Calculated properties

Within rVV10, PtS2Cl2 (space group C2/m) is found to have a lowest optical-branch frequency at the BZ center (negative for an imaginary mode) of 95.37 1/cm.
Within DFT (PBEsol), Sc₈Si₅C (space group I4̄) is found to have an average volume per atom of 18.0 Å3/atom.
L12 Ni₃Ge (-4.5% biaxial strain in the (111) plane, other dimensions held) was studied in r2SCAN meta-GGA, where its lowest optical-branch frequency at the BZ center (negative for an imaginary mode) equals 190.6 1/cm.
CaLa₂Se₃ (space group P3̄m1) (on the lattice of BaLa2Se3) was studied in r2SCAN+SOC, where its mean density of states in a window of roughly ±0.2 eV centred on E_F equals 0.446 states/eV per atom.
KLi2F3 (space group Immm) was studied in DFT-LDA, where its average volume per atom equals 10.6 Å3/atom.
Within r2SCAN meta-GGA, NaAgGa2S2Te2 (space group C2) is found to have a hole effective mass (harmonic mean over directions) of 0.384 m_e.
Mg₂ZnCdSe₄ (space group Cm) was studied in r2SCAN meta-GGA, where its electron effective mass m* equals 0.17 m_e.
Within PET-MAD-S 1.6 (machine-learned potential), AgTlSe₂ (space group R3̄m) (+2.4% biaxial strain in the (11-20) plane, other dimensions held) is found to have a total energy per atom referenced to zero strain of 10.62 meV per atom and a mean in-plane stress (negative in compression) of 2.837 GPa.
Within r2SCAN-L, Mg₃ZnO₄ (space group P6̄m2) is found to have an average volume per atom of 11.1 Å3/atom.
Within PET-OMAD-S (machine-learned potential), L12 TaRh₃ (+1.2% uniaxial strain along [001]) is found to have a lowest optical-branch frequency at the BZ center (negative for an imaginary mode) of 129.4 1/cm.
Within PET-OMat-S+D3(BJ) (machine-learned potential), CdBe₂S₂Se (space group C222) is found to have a lowest optical-branch frequency at the BZ center (negative for an imaginary mode) of -34.96 1/cm.
Within DFT (PBEsol), PNO (space group P3₂) is found to have a heat of formation of -1.20 eV per atom. When PNO (alloy, I-42d) is measured, the formation enthalpy is -371.7 kJ/mol, or -1.284 eV/atom (298 K, high-temperature solution calorimetry in sodium molybdate melt).